First-principles data

Crystal; Symmetry; Theory; Result; lab value
RhY2; I4/mcm; PBE; "volumetric mass density 6.28 g/cm3; ΔE vs. competing phases 48 meV per atom; E_coh per atom 5.30 eV/atom; density of states at the Fermi energy 1.15 per eV per atom"; -
AlB2-type Ga2Ba(10-11) surface; -; PBE; work function φ 2.97 eV; -
Si: the Si(001) surface with 2 F added, structure 4ecd0e; -; PBEsol; ΔE vs. initial structure -0.18 eV; -
AlB2-type ZrB2; -; r²SCAN+rVV10; cell volume per atom 10.2 Å³/atom; volume 10.18 Å³/atom (diffraction)